Crystal; Symmetry; Case; measured; Theory; Remark; Result
ramsdellite MnO2; Pnma; -; MnO2 (rutile, P42/mnm): ordered moment = 2.34 μB (for Mn, neutron scattering); PW91; not the ground state; highest spin magnetic moment among all atomic sites 2.741 μB
TiO2; P3121; neutral Ti vacancy, 27-atom cell; -; r²SCAN+D3(BJ)-ATM; -; "net magnetic moment of the simulation cell (spin only) 2 μB; highest spin magnetic moment among all atomic sites 0.339 μB"
PtTeSe; -; free-standing 2D crystal; -; PBE; doubtful; conduction band minimum below the vacuum level 3.79 eV
rock-salt PbTe; -; (001) slab, film thickness 12.9 Å; -; PET-OMAD-S (machine-learned potential); -; surface energy 0.19 J m⁻²
ordered Sn0.5Si0.5C; P-4m2; -; -; MACE-MPA-0+D3(BJ) (machine-learned potential); -; Debye characteristic temperature from elastic data 561.0 K
Co2ZrSi2; I4/mmm; (100) surface, 7.4 Å film; -; PBEsol; -; "avg. NN distance r_NN 2.322 angstrom; film thickness (nucleus to nucleus) 5.846 angstrom; shortest interatomic distance 2.188 angstrom"
ordered Mg0.75Zn0.25O; Pm-3m; neutral interstitial hydrogen atom (H(i)), 32-atom simulation cell; -; mBJ; doubtful; net magnetic moment of the simulation cell (spin only) 0.999 μB
ZrO2; -; (010) film, about 8 Å thick; -; HSE06@PBE; -; ionization potential (IP) 4.91 eV
ScAlO3; R3c; -; ScAlO3 (perovskite, Pnma): longitudinal speed of sound = 10.08 km/s (isotropic aggregate value), transverse speed of sound = 5.72 km/s (isotropic aggregate); PBEsol; -; "C13 100.7 GPa; C33 254.4 GPa; C44 103.6 GPa; Hill-averaged Poisson ratio 0.271; speed of sound (longitudinal, polycrystalline) 8.967 km s⁻¹; S-wave velocity of the polycrystalline material 5.025 km s⁻¹"
ordered Ta0.5Nb0.5C; -; film, in (10-10) orientation,, thickness: approx. 8 Å; -; PBE; -; work function Φ 4.60 eV
FeSi-type RuSi; P213; (001) surface, 9.4 Å film; -; HSE06; -; work function Φ 4.82 eV
ordered Sn0.25Si0.75; Pmn21; (100) slab, 4.0 Å slab, dangling bonds saturated with H; -; LDA; -; ionization potential (IP) 5.09 eV